DFT results

## D03 Mn3Ga (Fm-3m)
r2SCAN results
remark: not the ground state
ρ: 7.422 g/cm³
avg. NN distance rNN: 2.573 Å
a-axis lattice constant: 5.943 Å
shortest Ga nearest-neighbor distance: 2.573 Å
observed: Mn3Ga (D0_3, Fm-3m): a = 5.91 Å (cubic, out-of-plane parameter, film on V (001)); Mn3Ga (tetragonal, I4/mmm): density 7184 kg/m³ (300 K, from X-ray cell)

## NiV6P (P-3, trigonal)
PBEsol+DMFT results
long-time d-shell moment in the paramagnet (maximum over sites): 0.247 μB
largest unscreened (instantaneous) d-shell local moment: 1.884 μB
quasiparticle mass enhancement factor m*/mb: 1.293

## Ni2Fe2CoMn (P2/m, monoclinic), in the MnCoPt2Ni2 lattice
PBEsol results
net magnetic moment μ: 1.93 Bohr magnetons per atom

## Sn4PbO9 (C2, monoclinic)
WC results
computed Eg: 1.86 eV

## YAgF4 (P4/mmm, tetragonal), in the AgSbF4 lattice
HSE06 results
computed direct gap Eg,dir: 4.786 eV
optical transition energy (median): 13.91 eV

## Sn4GaCd3Sr2 (P-4m2, tetragonal)
r2SCAN results
ρ: 6.252 g/cm³
avg. NN distance rNN: 3.005 Å
a-axis lattice constant: 4.892 Å
c-axis lattice parameter: 11.73 Å
average first-shell bond length around the Cd site: 2.887 Å

## ScAgSe2 (P3m1, trigonal), in the AgAlSe2 lattice
MVS results
hole eff. mass (directional harmonic avg.): 0.338 m_e

## ZnCs2Cl3F2 (Amm2, orthorhombic), +1% [010] uniaxial strain
revTPSS results
computed Eg: 0.00 eV

## Hg3PbTe4 (Pm-3m)
r2SCAN results
volume per atom: 30.0 Å3/atom

## SnRh2Ba (P63/mmc, hexagonal), (10-10)-plane biaxial strain: -2%
r2SCAN results
average DOS within approximately ±0.2 eV of the Fermi level: 0.614 states/eV per atom
E(ε) − E(0): 7.388 meV/atom
mean in-plane stress (negative in compression): -2.473 GPa

## Sn2MgPbS4 (Cmmm, orthorhombic), in the PbMgSn2Se4 lattice
MACE-MPA-0 (machine-learned potential) results
bulk modulus: 31 GPa

## Tl2Ni2PtIrTi2 (P-4m2, tetragonal)
r2SCAN results
formation energy from the elements: -0.21 eV per atom

## GaAlCa2N2 (I-4m2, tetragonal)
PET-MAD-S 1.6 (machine-learned potential) results
formation energy from the elements: -0.92 eV per atom

## CaHOBr (P63mc)
PBEsol results
bulk modulus: 44 GPa

## Ti2WSe6 (P-31m, trigonal)
LDA results
average DOS within approximately ±0.2 eV of the Fermi level: 0.927 states/eV per atom
largest local spin magnetic moment μ_spin: 0.002 μB
spin polarization near the Fermi level: -11.31 %

## Mn5Si2 (C2/m, monoclinic)
r2SCAN results
remark: doubtful
ρ: 6.887 g/cm³
avg. NN distance rNN: 2.424 Å
a-axis lattice constant: 6.900 Å
lattice parameter b: 3.988 Å
c-axis lattice parameter: 6.242 Å
conventional unit cell angle β: 111.7 degrees
observed: Mn5Si2 (low-temperature, Mn5Si2 type, P41212): density 6.353 g/cm³

## Ag3GeF7 (R3m, rhombohedral), in the Ag3TiF7 lattice
PBEsol results
remark: doubtful
hole eff. mass (directional harmonic avg.): 2.809 m_e

## KCs2HS2O8 (C2/m, monoclinic)
HSE06 results
electron effective mass: 0.50 m_e

## CuPbO2 (Cmmm, orthorhombic)
vdW-DF-cx results
computed Eg: 0.00 eV

## Au7Si (Fm-3m, cubic)
PET-OMat-S (machine-learned potential) results
bulk modulus: 132 GPa

## Cu2Au3 (P-3m1, trigonal), +2.4% [11-20] uniaxial strain
PBEsol results
average DOS within approximately ±0.2 eV of the Fermi level: 0.316 states/eV per atom
axial stress under uniaxial loading (tensile positive): -0.500 GPa

## NbTaMo2As6 (Cm, monoclinic), 3 GPa
r2SCAN results
volume per atom: 18.0 Å3/atom

## niobium hemicarbide (Nb2C) (P-3m1, trigonal)
TPSS results
volume per atom: 14.2 Å3/atom

## dititanium trisulfide (Ti2S3) (R-3, rhombohedral), +1.5% [11-20] uniaxial strain
r2SCAN+D3(BJ)-ATM results
average DOS within approximately ±0.2 eV of the Fermi level: 0.582 states/eV per atom
E(ε) − E(0): 1.800 meV/atom
axial stress under uniaxial loading (tensile positive): 2.117 GPa

## Zn2Os2LaC (P4/mmm, tetragonal)
OFR2 results
average DOS within approximately ±0.2 eV of the Fermi level: 0.536 states/eV per atom

## FePd2Cu (I4/mmm), spins 90° spiral
r2SCAN results
net magnetic moment μ: 0.00 Bohr magnetons per atom

## Ti2NbMoSe8 (Cm), +1% biaxial strain in the (100) plane
PBEsol+DMFT results
long-time d-shell moment in the paramagnet (maximum over sites): 0.450 μB
largest unscreened (instantaneous) d-shell local moment: 1.845 μB
quasiparticle mass enhancement factor m*/mb: 1.252

## NiPtCoFe (P2/m, monoclinic)
vdW-DF-C09 results
net magnetic moment μ: 1.35 Bohr magnetons per atom
observed: Fe0.25Co0.25Ni0.25Pt0.25 (alloy, Fm-3m): saturation moment per atom 1.456 μB (50 K, isothermal magnetization curve)

## Nb2PbS6 (P-31m, trigonal), in the PbRu2S6 lattice
HSE06 results
average DOS within approximately ±0.2 eV of the Fermi level: 0.385 states/eV per atom

## TaN (P-62m), +3.6% shear strain between [1-100] and [11-20]
mBEEF results
average DOS within approximately ±0.2 eV of the Fermi level: 0.098 states/eV per atom

## Bi3IrMn (Cmmm, orthorhombic)
r2SCAN results
average DOS within approximately ±0.2 eV of the Fermi level: 0.398 states/eV per atom
spin polarization near the Fermi level: 23.51 %
largest local spin magnetic moment μ_spin: 4.197 μB

## Cu4Pd5 (I4/mmm, tetragonal), (100)-plane biaxial strain: +1%
PBEsol results
average DOS within approximately ±0.2 eV of the Fermi level: 0.802 states/eV per atom
E(ε) − E(0): 2.272 meV/atom
mean in-plane stress (negative in compression): 2.751 GPa